Q: What does hybrid DFT (HSE06) give for BiMgO2Br (space group No. 99)?
A: The calculated Eg is 3.35 eV.

In experiments on Zn3In2S6 (P3m1), the band gap is 2.74 eV (powder, diffuse reflectance).
Q: What does r2SCAN+rVV10 give for Zn3In2S6 (space group No. 156)?
A: The calculated Eg is 0.65 eV.

Task: estimate the hybrid DFT (HSE06) result for RbCuSe (space group No. 129).
Answer: calculated Eg 1.30 eV

Task: estimate the HSEsol result for Li3LuO3 (space group No. 14).
Answer: calculated Eg 6.38 eV

Task: estimate the hybrid DFT (HSE06) result for MgInAlTe4 (space group No. 82).
Answer: calculated Eg 2.27 eV

Q: What does r2SCANh give for Li5AgS3 (space group Imm2)?
A: The calculated Eg is 3.69 eV.

Q: What does hybrid DFT (HSE06) give for Zn3MoN4 (space group No. 31)?
A: The calculated Eg is 3.29 eV.

Q: What does DFT (PBE) give for YPt2B (space group I-42d)?
A: The calculated Eg is 0.00 eV.

Q: What does r2SCAN+rVV10 give for Y3AsTe2Cl2 (space group No. 65)?
A: The calculated Eg is 0.56 eV.

Task: estimate the DFT (PBEsol) result for Pr2InSb4 (space group P-4m2) (remark: 4f levels left out).
Answer: calculated Eg 0.00 eV

Q: What does r2SCAN+U give for KNaMo2F6 (space group I4/mmm)?
A: The calculated Eg is 1.45 eV.

Q: What does hybrid DFT (HSE06) give for Th4AsP2 (space group No. 122)?
A: The calculated Eg is 0.00 eV.

Measurements on LiInS2 (orthorhombic, Pna21) find a band gap of 3.57 eV (direct).
Q: What does DD-RSH-CAM with spin-orbit coupling give for lithium indium sulfide (space group No. 6)?
A: The calculated Eg is 3.07 eV.

Task: estimate the DFT (r2SCAN) result for EuYbPCl (space group No. 164).
Answer: calculated Eg 0.00 eV

Q: What does hybrid DFT (HSE06) give for K3AlF6 (space group Fm-3m)?
A: The calculated Eg is 8.83 eV.

Task: estimate the DFT (r2SCAN) result for Na2FeTiO4 (space group No. 10).
Answer: calculated Eg 0.00 eV